Computed values

GaAl2P2Sb (space group I-4m2), at 4 GPa | r²SCAN | volume: 22.1 Å^3/atom
Li2AcAlSe3S (space group Cm) | r²SCAN | volume: 23.3 Å^3/atom
Al$_{2}$RhRu$_{2}$Ti (space group Cmmm, no. 65) | GGA-PBEsol | volume: 13.5 Å^3/atom
PdCu4 (space group I4/m), +0.75% uniaxial strain along [001] | GGA-PBEsol | volume: 12.0 Å^3/atom; vs measured: unstrained PdCu4 (P42/m): volume 12.44 Å³/atom (diffraction)
Al4NAs3 (space group Amm2), +1% biaxial strain in the (010) plane | PET-OMAD-S (machine-learned potential) | volume: 19.4 Å^3/atom
V2Ga (space group I4/mmm) | OFR2 | volume: 13.5 Å^3/atom
SnSrNa$_{2}$Br$_{6}$ (space group R3, no. 146) | GGA-PBEsol | volume: 32.5 Å^3/atom
PtIn4 (space group Pm-3m) | rev-vdW-DF2 | volume: 28.2 Å^3/atom